VMoSTe3 (P3m1) was studied in DFT (PBE) (remark: doubtful: it includes the strain energy of another functional's geometry), where its ΔEf equals -0.4 eV per atom.
Within PBE+D3, Al3PAsSb (Imm2) (remark: doubtful) is found to have a CBM effective mass of 0.35 m_e.
Within DFT (PBE), ordered TaAs0.5P0.5 (Imm2) (uniaxial strain ∥ [100]: +0.75%) is found to have a unit-cell edge length a of 3.406 angstrom, a lattice constant b of 3.411 angstrom, a unit cell dimension c of 11.58 angstrom, a crystal density of 11.55 g/cc, a nearest-neighbor distance averaged over all atoms of 2.565 angstrom and a shortest As–X distance (X in the first shell) of 2.616 angstrom.
Within GFN1-xTB (tight binding), CuPt-ordered Ga0.5Al0.5As (R3m) is found to have an elastic Debye temperature θD of 297.9 K.
Within DFT (PBEsol), MgZnO2 (P3m1) (-3.6% biaxial strain in the (0001) plane, other dimensions held) is found to have a nearest-neighbor distance averaged over all atoms of 1.925 angstrom, a shortest Zn–X distance (X in the first shell) of 1.928 angstrom and a maximum first-shell bond length around zinc of 1.939 angstrom.
DyFe4Bi12 (Immm) was studied in DFT (PBE), where its unit-cell edge length a equals 9.655 angstrom, its lattice constant b equals 9.662 angstrom and its unit cell dimension c equals 9.684 angstrom.
Within B3LYP, ordered ScTa0.5Nb0.5O4 (C2) is found to have a computed smallest direct gap of 5.479 eV.
ordered Hf0.25Zr0.25Ti0.5O2 (C222) (biaxial ε∥ = +1.5%, (001) plane) was studied in PBEsol+U, where its computed bandgap energy equals 2.7 eV.
Within PET-OMat-S (machine-learned potential), a freestanding sheet of MoSSe (biaxial in-plane strain ε = +3%) (remark: without LO-TO splitting) is found to have a top zone-centre optical mode of 417 cm^-1.
PbZrO3 (I4/m) was studied in r2SCAN+rVV10, where its computed bandgap energy equals 2.6 eV.
Within PBE+D3, PbGe3Si2N8 (Pm) (uniaxial strain ∥ [010]: -3.6%) is found to have a computed smallest direct gap of 1.019 eV.
Al2SbAs (P-4m2) was studied in DFT-LDA, where its B0 equals 64 GPa.
Within PBEsol0, TiSiC2 (P3m1) is found to have a computed bandgap energy of 2.1 eV.
Within PET-OMat-S+D3(BJ) (machine-learned potential), ordered Ga0.75Al0.25P0.5As0.5 (Cm) (uniaxial strain ∥ [001]: +0.75%) is found to have an elastic strain energy of 0.457 meV/atom and a σ_uniaxial (tensile > 0) of 0.886 GPa.
Within PET-OMat-S (machine-learned potential), BaTi2Sb2S (P4/mmm) is found to have a B0 of 58 GPa.
Within r2SCAN meta-GGA, ordered PbHf0.5Zr0.5O3 (P4mm) (biaxial ε∥ = -0.8%, (110) plane) is found to have a mean atomic volume of 14 Å3/atom.
ordered MoS1.5Te0.5 (P3m1) was studied in PBE+D3(BJ), where its unit-cell edge length a equals 3.228 angstrom, its unit cell dimension c equals 12.44 angstrom, its crystal density equals 6.149 g/cc and its nearest-neighbor distance averaged over all atoms equals 2.457 angstrom.
Mo7RuN8 (P-3m1) (biaxial ε∥ = -1.5%, (0001) plane) was studied in DFT (PBE), where its computed bandgap energy equals 0.0 eV.
Within DFT (PBE), AlCu (Pm-3m) is found to have a density of electronic states g(E) within roughly 0.2 eV on either side of the Fermi level of 0.343 states/eV per atom, an average Fermi velocity of 8.977 10⁵ m/s and an energy per atom referenced to the C2/m structure of 71.24 meV/atom.
Measurements on GeO2 (P3121) find a volume of 13.53 Å³/atom (diffraction). α-quartz germanium dioxide was studied in SevenNet-l3i5+D3(BJ) (machine-learned potential), where its mean atomic volume equals 14 Å3/atom.
LiSi2 (P-3m1) was studied in PET-OMAD-S (machine-learned potential), where its mean atomic volume equals 17 Å3/atom.
RuPd2Ni3Si3 (Amm2) was studied in r2SCAN meta-GGA, where its unit-cell edge length a equals 3.619 angstrom, its lattice constant b equals 10.03 angstrom, its unit cell dimension c equals 6.101 angstrom, its crystal density equals 8.615 g/cc and its nearest-neighbor distance averaged over all atoms equals 2.325 angstrom.
Within PET-MAD-S 1.6 (machine-learned potential), MgAg2 (Immm) (uniaxial strain ∥ [001]: -2.25%) (remark: without LO-TO splitting) is found to have a top zone-centre optical mode of 220 cm^-1.
Ti4GeSi7 (C2) (-3.6% uniaxial strain along [010]) was studied in DFT-LDA, where its computed bandgap energy equals 0.0 eV.